DFT results

- Ga$_5$As$_3$Se$_3$ (Pmm2, No. 25), tin substituting for gallium (Sn$_{Ga}$) (next to 3 As and 1 Se), 1 in 30: HSE06 calculated widest gap near the Fermi level 1.248 eV, calculated gap between filled and empty levels 0.000 eV [experiment: undoped Ga2.5As1.5Se1.5 (alloy, sphalerite, F-43m): band gap = 1.6 eV (conductivity and Hall vs temperature)]
- Zr$_5$RuCo$_4$ (P4/mmm, No. 123), (1 0 1) surface, 9.3 Å film: r2SCAN calculated band gap 0.00 eV
- LaPt$_4$CuGa$_2$ (R$\bar{3}$m, No. 166), (11$\bar{2}$0) surface, 6.4 Å film: BEEF-vdW (remark: doubtful: it includes the strain energy of another functional's geometry) surface energy 1.16 J/m2
- rhombohedral Al$_4$C$_3$, antimony substituting for aluminum (Sb$_{Al}$) (site 1 of 2), 1 in 28: r2SCAN calculated widest gap near the Fermi level 1.827 eV, calculated gap between filled and empty levels 0.000 eV [experiment: undoped Al4C3 (R-3m): band gap = 2.3 eV (single crystal, optical absorption)]
- SnMoSe$_4$ (Cm, No. 8), neutral selenium monovacancy (V$_{Se}$) (next to 2 Mo and 1 Sn), 36-atom cell: HSE12s density of states within about 0.4 eV of the Fermi level 0.294 states/eV per atom
- Zr4NbC4, (001) film, about 9 Å thick (on the ordered crystal's own axes), with Ge for the outermost C: PBEsol mean distance to the nearest neighbour 2.328 Å, height between the outermost atoms 8.959 Å, distance from a replaced site to the nearest atom of the rest of the film 2.595 Å
- hexagonal close-packed Ni, (10$\bar{1}$1) surface, 3.7 Å film: TASK density of states within about 0.2 eV of the Fermi level 1.458 states/eV per atom, spin polarisation near the Fermi level -83.67 %, largest spin moment on one atom 0.913 μB
- PtHg, film with its surfaces parallel to the (110) planes, about 8 Å thick: WC calculated band gap 0.00 eV
- U$_2$Ir$_2$Tl (P4/mbm, No. 127): PET-OMat-S (machine-learned potential) bulk modulus 137 GPa
- W$_3$RuIr$_2$ (P4/mmm, No. 123), (1 0 1) surface, 10.7 Å film: r2SCAN+SOC surface energy 3.38 J/m2
- ZnCrPO$_5$ (P$\bar{1}$, No. 2), neutral lithium in an interstitial position (Li$_{i}$), 32-atom cell, from the pure elements: MS-B86bl (remark: doubtful: it includes the strain energy of another functional's geometry) formation energy -0.75 eV
- Pt$_5$PdGe$_2$Si (Amm2, No. 38), (0 1 0) surface, 5.7 Å film: HSE06 density of states within about 0.2 eV of the Fermi level 0.365 states/eV per atom
- YGaI (P-3m1): optB88-vdW calculated band gap 0.00 eV
- NaBaIrH$_6$ (F$\bar{4}$3m, No. 216), neutral antisite sodium on the iridium sublattice (Na$_{Ir}$), 72-atom cell: PBEsol net spin moment of the cell 2 μB, largest spin moment on one atom 0.073 μB
- SrSbO$_2$Cl (P2$_1$/m, No. 11), (0 1 0) surface, 12.5 Å film: WC electron affinity 1.91 eV
- La$_3$Bi$_2$S (P$\bar{3}$m1, No. 164), carbon substituting for sulfur (C$_{S}$), 1 in 4: SOGGA density of states within about 0.4 eV of the Fermi level 0.341 states/eV per atom
- Ti3GeO8 (Cmmm), neutral O vacancy (site 3 of 3), 24-atom cell: HSE06 calculated widest gap near the Fermi level 2.490 eV, calculated gap between filled and empty levels 2.490 eV
- Sr$_2$Au$_4$Ge$_3$Sb (C222, No. 21), calcium substituting for strontium (Ca$_{Sr}$), 1 in 6: PBEsol substitution energy 0.31 eV
- Ca$_2$IrSi (R3m, No. 160), neutral calcium monovacancy (V$_{Ca}$) (site 2 of 2), 28-atom cell: r2SCAN density of states within about 0.4 eV of the Fermi level 0.694 states/eV per atom
- TaRu$_2$RhAl$_2$ (P4mm, No. 99), neutral ruthenium monovacancy (V$_{Ru}$) (site 3 of 4), 48-atom cell, from the pure elements: r2SCAN (remark: doubtful) formation energy 1.70 eV
- B$_4$PAsSb$_2$ (R3m, No. 160): r2SCAN lattice constant a 3.512 Å, lattice constant c 34.50 Å, density 5.307 g/cm³, mean distance to the nearest neighbour 2.078 Å, shortest distance between two atoms 1.937 Å
- ZrAuCu (P$\bar{6}$m2, No. 187): MACE-MPA-0 (machine-learned potential) formation energy -0.37 eV/atom
- YIrZn (Cmcm), neutral Zn-on-Ir antisite, 36-atom cell, from the pure elements: r2SCAN+SOC formation energy 0.83 eV
- Na$_2$Tl$_3$Br$_5$ (C2/m, No. 12), (1 0 0) surface, 12.7 Å film: HSE03 calculated band gap 3.45 eV
- Ca2NiCu (R3m), (11-20) surface, 4.0 Å film: PBEsol surface energy 0.89 J/m2
- Ba$_2$TiO$_4$ (P2$_1$/c, No. 14), selenium substituting for titanium (Se$_{Ti}$), 1 in 4: r2SCAN substitution energy 8.13 eV
- Ca$_4$IrO$_6$ (R$\bar{3}$c, No. 167), indium substituting for calcium (In$_{Ca}$) (8-fold site), 1 in 16: r2SCAN+D3(BJ)-ATM net spin moment of the cell 3 μB, largest spin moment on one atom 0.445 μB
- tetragonal SiS$_2$: r2SCAN onset of strong absorption (10 per μm) 4.308 eV, reflectance at 589 nm 17.48 %, refractive index at 589 nm 2.437, extinction coefficient at 589 nm 0.000, refractive index at 193 nm 2.458, extinction coefficient at 193 nm 1.936
- MgLa3Zn4 (R-3m), (10-10) surface, 5.8 Å film: PET-OMat-S (machine-learned potential) surface energy 0.77 J/m2
- Mg$_3$Y$_3$Ir$_2$Au (P$\bar{6}$2m, No. 189), (10$\bar{1}$0) surface, 19.1 Å film: PBEsol work function 3.07 eV
- fct CoPt: HISS (remark: doubtful: the cell isn't fully relaxed) density of states within about 0.4 eV of the Fermi level 0.551 states/eV per atom, spin polarisation near the Fermi level -70.00 %, largest spin moment on one atom 2.297 μB [experiment: ordered moment = 1.7 μB (for Co, on a powder)]
- VTeSe$_4$ (C2/m, No. 12): r2SCAN+D3(BJ) lattice constant a 12.25 Å, lattice constant b 3.655 Å, lattice constant c 6.652 Å